First-principles data

Calculations on Ru_Yb^{0} in tetragonal YbRu2P2 [I4/mmm] (25-atom supercell) with hybrid DFT (HSE06) yield a density of states within about 0.4 eV of the Fermi level of 0.328 states/eV per atom. With PET-MAD-S 1.6 (machine-learned potential), we obtain for Sr3Hg2Sn2 [Immm] (remark: doubtful: it relaxed to a cell whose proportions differ from the given one's by over 8%) a volume of 32.7 Å³ per atom. Calculations on the (101) surface of tetragonal Zr5AlPb2 [I4/mcm] (12.3 Å thick film) with BEEF-vdW yield a work function of 3.79 eV. Calculations on the (110) surface of tetragonal AgSn4Sb5 [I4/mmm] (12.0 Å thick film) with r2SCAN+SOC (remark: doubtful) yield a density of states within about 0.2 eV of the Fermi level of 0.423 states/eV per atom. Calculations on the (100) surface of orthorhombic LaRu2GeN [Cmcm] (5.9 Å thick film) with rev-vdW-DF2 (remark: doubtful: it includes the strain energy of another functional's geometry) yield a surface energy of 1.91 J/m². Calculations on CmCl3 [P63/m] with optPBE-vdW yield a largest spin moment on one atom of 6.753 μB. With DFT-LDA, we obtain for a (10-10)-oriented film of PbSnS2 (~8 Å thick ({211} of the parent cubic lattice)) an electron affinity of 4.49 eV. With MACE-MPA-0 (machine-learned potential), we obtain for K5LiAs2 [R-3m] a volume of 33.2 Å³ per atom. Calculations on Br_Nb^{0} in tetragonal Fr2NbSeBr5 [I4mm] (36-atom supercell) with DFT (r2SCAN) yield a calculated widest gap near the Fermi level of 0.865 eV and a calculated gap between filled and empty levels of 0.671 eV. Calculations on the (110) surface of δ-LiAlO2 (6.9 Å thick film) with SCAN+rVV10 (remark: doubtful: it includes the strain energy of another functional's geometry) yield a surface energy of 2.45 J/m². With hybrid DFT (HSE06), we obtain for the (110) surface of RuIr4 [I4/m] (8.5 Å film) a density of states within about 0.2 eV of the Fermi level of 0.839 states/eV per atom. With DFT (PBEsol), we obtain for rhombohedral CsRbHCl [R3m] a bulk modulus of 12 GPa. With r2SCAN+rVV10, we obtain for monoclinic ordered IrI2.5Br0.5 [Cm] an energy of formation of -0.52 eV per atom. With r2SCAN+SOC, we obtain for As_S (next to 1 Hf and 2 Sn) in monoclinic Hf2NbSnS8 [P2/m] (sublattice concentration 1/16) a density of states within about 0.4 eV of the Fermi level of 0.202 states/eV per atom. Calculations on tetragonal TaW6 [I4/mmm] with PET-OMAD-S (machine-learned potential) yield a bulk modulus of 275 GPa. With hybrid DFT (HSE06), we obtain for the (001) surface of cubic MnTiF6 [Fm-3m] (7.9 Å thick film) an electron affinity of 4.51 eV. With r2SCAN+rVV10, we obtain for As_S in monoclinic ordered Na0.5Li0.5HS [C2] (sublattice concentration 1/8) (remark: doubtful: the result may have an error that comes from the set-up or the analysis) a largest spin moment on one atom of 0.100 μB. With SevenNet-0 (machine-learned potential), we obtain for FePt4Pd4 [I4/mmm] a bulk modulus of 166 GPa. Calculations on V_W^{0} in orthorhombic TiNbWRu [Pmmm] (32-atom supercell) with DFT (PBEsol) yield a density of states within about 0.4 eV of the Fermi level of 0.668 states/eV per atom. Calculations on a 2D slab of ordered W0.5Mo0.5S1.5Se0.5 with HSE12 (remark: doubtful) yield an electron affinity of 3.93 eV. With DFT (r2SCAN), we obtain for tetragonal Ta4CoAl [P4/mcc] a volume of 16.4 Å³ per atom. Calculations on P substituting for N in CaSnN2 [I-42d] (1 in 16) with SCAN+rVV10 (remark: doubtful: it includes the strain energy of another functional's geometry) yield a substitution energy of 0.59 eV. Calculations on monoclinic SrV2O6 [C2/c] with DFT (r2SCAN) yield a volume of 17.8 Å³ per atom. Experimentally, SrV2O6 (Pnma) has a volume of 12.49 Å³/atom (diffraction). Calculations on a neutral C interstitial in Sc2As [P-62m] (27-atom cell, Sc-rich) with GAM (remark: doubtful: it includes the strain energy of another functional's geometry) yield a defect formation energy of 1.65 eV. With DFT (r2SCAN), we obtain for the (110) surface of tetragonal FeRhAl2 [P4/mmm] (6.2 Å thick film) a net moment of 0.55 μB per atom. Calculations on the (110) surface of orthorhombic SrCaAuAl [Amm2] (10.9 Å thick film) with hybrid DFT (HSE06) yield a density of states within about 0.2 eV of the Fermi level of 0.601 states/eV per atom. With DFT (r2SCAN), we obtain for Hf_Ta in orthorhombic TaIrSi [Pnma] (sublattice concentration 1/8) a substitution energy of -0.84 eV. With r2SCAN+D3(BJ), we obtain for 1T-ZrS2 [P-3m1] a bulk modulus of 38 GPa. Experimentally, it has a bulk modulus of 32.7 GPa (powder, synchrotron XRD without pressure medium). Calculations on AgCrTiS4 [I212121] with DFT (r2SCAN) yield a largest spin moment on one atom of 2.891 μB. With vdW-DF-C09, we obtain for Br_Se (site 2 of 5) in trigonal Cd4Zn2Se5Te [P3m1] (sublattice concentration 1/15) (remark: doubtful: it includes the strain energy of another functional's geometry) a substitution energy of 0.40 eV. With DFT (PBEsol), we obtain for Au substituting for Ti in anti-CdI2-type Ti2O [P-3m1] (5.56% Au) a density of states within about 0.4 eV of the Fermi level of 0.501 states/eV per atom. Calculations on monoclinic Sc8Ir4ZnIn [C2/m] with DFT (r2SCAN) yield an energy of formation of -0.83 eV per atom.